| crystal | symmetry | case | method | remark | result | observed |
|---|---|---|---|---|---|---|
| InSbTe₃ | No. 160 | - | LDA | doubtful | near-Fermi-level density of states (DOS, window half-width ≈ 0.2 eV) 0.198 states/eV per atom | - |
| ordered Mn₂Ga₀.₅Al₀.₅B₂ | No. 12 | +0.5% biaxial strain parallel to (010) | PBE | - | mean atomic volume 9.3 Å³/atom | - |
| SnNiPF | No. 123 | under 4 GPa pressure | PBEsol | - | net magnetization 0.18 Bohr magnetons per atom | - |
| CaTiO₃ (calcium titanate) | No. 160 | in the unit cell of SrTiO₃ | PBE | without LO-TO splitting | top zone-centre optical mode 590 1/cm | - |
| Ti5RuAlC3 | R3m | +3% uniaxial strain along [0001] | LDA | - | near-Fermi-level density of states (DOS, window half-width ≈ 0.2 eV) 0.465 states/eV per atom; E(ε) − E(0) 10.35 meV/atom; uniaxial stress (+ tensile, − compressive) 8.615 GPa | - |
| TaTiCN | No. 160 | - | PBEsol | - | D_calc 10.36 g cm⁻³; ⟨d_NN⟩ 2.149 Å; unit cell dimension a 3.064 Å; unit cell dimension c 15.06 Å; average distance from the Ta site to its 6 nearest neighbors 2.184 Å | - |
| Ag₃AuCu₂Sn₂ | No. 6 | - | PBEsol | - | unit cell dimension a 5.844 Å; b-axis length 4.532 Å; unit cell dimension c 5.869 Å; D_calc 10.84 g cm⁻³; ⟨d_NN⟩ 2.762 Å; ∠(a, c) of the conventional cell 119.3 ° | - |
| M-type LuTaO4 | C2/c | -1.5% biaxial strain in the (010) plane | HSE06@PBE | - | computed electronic band gap 5.94 eV | - |
| akimotoite (magnesium metasilicate) | - | [0001] axis strained uniaxially by +2% | PBEsol | - | minimum optical phonon frequency ω_min at the Γ point (imaginary modes negative) 264.7 1/cm | - |
| CdSnMgO3 | P4mm | at 4 GPa | PBE+D3(BJ) | doubtful | average electron effective mass 0.43 mₑ | - |
| TiAl2 | Cmmm | +1% uniaxial strain along [010] | PET-OMAD-S (machine-learned potential) | without LO-TO splitting | top zone-centre optical mode 344 1/cm | - |
| NaLaTi2O6 | Pmm2 | - | MACE-MPA-0 (machine-learned potential) | - | minimum optical phonon frequency ω_min at the Γ point (imaginary modes negative) 28.29 1/cm | - |
| ordered Cd₀.₅Zn₀.₅O | No. 156 | - | PBEsol | - | computed electronic band gap 0.00 eV | - |
| antifluorite magnesium plumbide | - | under 2 GPa pressure | r²SCAN | - | mean atomic volume 25.3 Å³/atom | Mg2Pb (Fm-3m) at ambient pressure: volume 26.62 Å³/atom (diffraction) |
| ordered PtS₁.₄Se₀.₆ | No. 156 | - | HSE06@PBE | doubtful: the k-points may have missed a band edge, or a crossing of bands | computed electronic band gap 0.35 eV | - |
| HfTi₂TaSi₄ | No. 47 | - | PBE | - | mean atomic volume 15.7 Å³/atom | - |
| Ge2SbPO | Cm | -2.25% biaxial strain in the (100) plane, other dimensions held | PBEsol | - | ⟨d_NN⟩ 2.087 Å; min. P–1NN distance 2.347 Å; longest P–X distance (X = first-shell neighbor) 2.368 Å | - |
| LuAl₃O₆ | No. 146 | uniaxial [11̄00] strain of +1.6%, laterally clamped | r²SCAN | - | average electron effective mass 0.39 mₑ | - |
| ordered Sn₀.₇₅Ge₀.₂₅Te₀.₇₅Se₀.₂₅ | No. 160 | - | PBE | - | mean atomic volume 31.5 Å³/atom | - |
| ZnSnAl₄O₈ | No. 12 | - | PBE | doubtful | m_h* (harmonic average over directions) 1.385 mₑ | - |
| Ta₂O₅ (tantalum pentoxide) | No. 65 | relaxed from Cmmm | PBEsol0 | - | computed electronic band gap 4.30 eV | Ta2O5 (phase not stated): band gap 4.2 eV (300 K) |
| MgY₂Ge₂ | No. 127 | - | LAK | - | near-Fermi-level density of states (DOS, window half-width ≈ 0.2 eV) 0.231 states/eV per atom | - |
| FeCo2Pd4 | R-3m | - | PBEsol | - | near-Fermi-level density of states (DOS, window half-width ≈ 0.2 eV) 1.024 states/eV per atom; DOS spin polarization near E_F -71.20 %; maximum local spin moment 2.869 Bohr magnetons | - |
| ZrNb₂MoN₄ | No. 164 | - | PBEsol | - | bulk elastic modulus 315 GPa | - |
| AuBiCl₄ | No. 12 | - | PBE+D3(BJ) | - | mean atomic volume 28.7 Å³/atom | - |
| Eu2Co4Si3Ge | P4mm | - | PBE+U | - | net magnetization 1.42 Bohr magnetons per atom | - |
| Heusler TiNi₂In | - | -0.75% biaxial strain parallel to (001) | LDA | - | mean atomic volume 13.4 Å³/atom | - |
| hcp ruthenium | - | - | LDA+SOC | doubtful | near-Fermi-level density of states (DOS, window half-width ≈ 0.2 eV) 0.790 states/eV per atom | - |
| ordered Sn₀.₂₅Ge₀.₇₅S₀.₂₅Se₀.₇₅ | No. 6 | [001] axis strained uniaxially by +3% | GW (G0W0@PBE) | - | computed smallest direct gap 1.154 eV | - |
| Sr₆PbSnO₂ | No. 123 | - | MACE-MPA-0+D3(BJ) (machine-learned potential) | - | formation energy per atom -1.64 eV per atom | - |
| fluorite-type PtSn2 | Fm-3m | - | PBEsol | - | unit cell dimension a 6.452 Å; D_calc 10.70 g cm⁻³; ⟨d_NN⟩ 2.794 Å; min. Sn–1NN distance 2.794 Å; longest Sn–X distance (X = first-shell neighbor) 2.794 Å | a = 6.425 Å (fluorite type) |
| ilmenite-type ZnSnO3 | R-3 | +3% biaxial strain in the (0001) plane, other dimensions held | PBEsol | doubtful | m_h* (harmonic average over directions) 2.649 mₑ | - |